Calculated properties

When ZrHgS2(11-20) (R-3m) (film thickness 3.6 Å) is calculated with GW (G0W0@r²SCAN), the calculated bandgap is 4.30 eV.

When Li2IrBr6 (R-3) is calculated with rev-vdW-DF2, the calculated bandgap is 0.00 eV.

We ran HSE06 on Au5Cu(010) (Amm2) (film thickness 5.7 Å) and found that its calculated bandgap is 0.00 eV.

We ran rev-vdW-DF2 on a sheet of CdAt2 (P-3m1) (1 layer) and found that its calculated bandgap is 1.84 eV.

When Mg3Ag3Zn2 (Immm) is calculated with HSEsol, the calculated bandgap is 0.00 eV.

We ran LDA on Ca6CuPdGa6Sn4 (P-62m) and found that its calculated bandgap is 0.00 eV.

When a (110) film of TaNbVW (about 11 Å thick) is calculated with rev-vdW-DF2, the calculated bandgap is 0.00 eV.

When SrPb2Br6 (C2/m) is calculated with DD-r²SCANH, the calculated bandgap is 4.27 eV.

We ran HSE06 on a (010) film of YbF3 (about 10 Å thick, with Br for the outermost F) (remark: doubtful: the result may owe much to the strain of another method's geometry; 4f levels left out) and found that its calculated bandgap is 0.50 eV.

When Al2CS(110) (I-42d) (film thickness 10.6 Å) is calculated with HISS, the calculated bandgap is 2.55 eV.

When Ti2TaGe (P4/mmm) is calculated with MGGAC, the calculated bandgap is 0.00 eV.

When Sn2CdTeS2 (Cmcm) is calculated with r2SCAN, the calculated bandgap is 0.00 eV.

We ran rVV10 on a two-dimensional (2D) nanosheet of NbMo2Se6 (Cm) (2-layer stack) and found that its calculated bandgap is 0.00 eV.

We ran HISS+SOC on the (110) surface of ZrAuGa (F-43m) (4.4 Å film) and found that its calculated bandgap is 0.30 eV.

When SnGe4STe2Se2 (Pm) is calculated with PBEsol, the calculated bandgap is 0.00 eV.

When TiRuSi (Pnma) is calculated with r2SCAN, the calculated bandgap is 0.00 eV.

We ran HSE06 on Ru6Al5P(001) (Immm) (film thickness 6.3 Å) and found that its calculated bandgap is 0.00 eV.

We ran HSE06 on CsRb3Ni2Bi4 (Amm2) and found that its calculated bandgap is 0.73 eV.

When Sr2HfS4(100) (Pbam) (film thickness 14.6 Å) is calculated with HSE06, the calculated bandgap is 2.50 eV.

We ran HSE06 on Pd8InAl2 (C2/m) and found that its calculated bandgap is 0.00 eV.

We ran SOGGA on ThPt2B2C(100) (I4/mmm) (film thickness 5.7 Å) and found that its calculated bandgap is 0.00 eV. Measurements on bulk ThPt2B2C (LuNi2B2C type, I4/mmm) find a band gap of 0 eV (a metal, no gap).

When ZrCuSn(010) (Pnma) (film thickness 8.6 Å) is calculated with HSE06, the calculated bandgap is 0.00 eV.

We ran r²SCAN+SOC on Nb5In (P4/mmm) and found that its calculated bandgap is 0.00 eV.

We ran LDA on a two-dimensional (2D) nanosheet of As2SSe2 (R-3m) (1L) and found that its calculated bandgap is 0.70 eV. Experiment gives bulk As2SSe2 (amorphous) an optical gap of 1.94 eV.

When RbICl (Cmcm) is calculated with DD-RSH-CAM, the calculated bandgap is 5.14 eV.

We ran HSE12s on BaTiH4 (R-3m) and found that its calculated bandgap is 0.00 eV.

We ran PBEsol on IrRhNi2Al4(11-20) (R-3m) (film thickness 6.2 Å) and found that its calculated bandgap is 0.00 eV.

We ran LDA on a (10-10)-oriented film of CuSe2 (copper diselenide) (slab thickness of about 10 Å) and found that its calculated bandgap is 0.00 eV.

When Hf2FeCu(110) (P4/mmm) (film thickness 4.4 Å) is calculated with HSE12, the calculated bandgap is 0.00 eV.

When a two-dimensional (2D) nanosheet of SbP (antimony phosphide) (P-1) (1L) is calculated with HISS+SOC, the calculated bandgap is 0.00 eV.

We ran HSE06 on a (11-20)-oriented film of Ti2GaN (thickness ≈ 9 Å, indices referred to the ordered cell, Fe substituted for the outermost Ti) and found that its calculated bandgap is 0.00 eV.

We ran HSE06 on BaMgBiF(100) (P4/nmm) (film thickness 11.6 Å) and found that its calculated bandgap is 1.16 eV. When bulk BaMgBiF (LaOAgS-type (1111) tetragonal, P4/nmm) is measured, the band gap is 0.9 eV (powder, diffuse reflectance).